First-principles data

[DFT-PBE] Ba2AlTaO6 in P4/mmm: atomic volume = 13.2 Å³ per atom
[HSE06@PBE] GaTe, sheet: valence band maximum below the vacuum level = 5.67 eV
[DFT-PBE] Zr2Ga in I4/mcm, on the lattice of Zr2Ni: near-Fermi-level density of states (DOS, window half-width ≈ 0.2 eV) = 0.795 states/eV per atom
[DFT-r2SCAN] Ba2ZrNbO6 in P4/mmm: volumetric mass density = 6.431 g/cm^3, mean distance to the closest neighbouring atom = 2.227 Å, unit-cell edge length a = 5.872 Å, c = 4.155 Å, average distance from the Ba site to its 12 nearest neighbors = 2.937 Å
[DFT-PBEsol] MgGa2S2Se2 in C2, +1.5% biaxial strain in the (001) plane: unit-cell edge length a = 7.949 Å, unit-cell parameter b = 10.56 Å, c = 5.523 Å, volumetric mass density = 3.857 g/cm^3, mean distance to the closest neighbouring atom = 2.358 Å, distance from gallium to the closest atom in its first coordination shell = 2.299 Å
[DFT-PBE] Li3AuO3 in P4_2/mnm: atomic volume = 10.9 Å³ per atom; vs measured: volume 10.60 Å³/atom (diffraction)
[optB88-vdW] Sn2CGe in P-4m2: atomic volume = 23.0 Å³ per atom
[PET-OMAD-S (machine-learned potential)] LiCaAgAl in F-43m: K0 = 46 GPa
[PBEsol+SOC] hexagonal close-packed Ir: calculated E_gap = 0.00 eV; vs measured: Ir (Fm-3m): band gap 0 eV (a metal, no gap)
[DFT-PBEsol] rutile CrO2 in P4_2/mnm, +0.5% uniaxial strain along [001]: average lateral strain = -0.162 %
[DFT-r2SCAN] GeSe, two-dimensional structure, +1.5% biaxial strain in its plane: valence band maximum below the vacuum level = 4.87 eV
[DFT-PBEsol] CsICl2 in R-3m, +3% shear strain between [0001] and [1-100]: mean distance to the closest neighbouring atom = 2.807 Å, distance from chlorine to the closest atom in its first coordination shell = 2.540 Å, maximum first-shell bond length around chlorine = 2.540 Å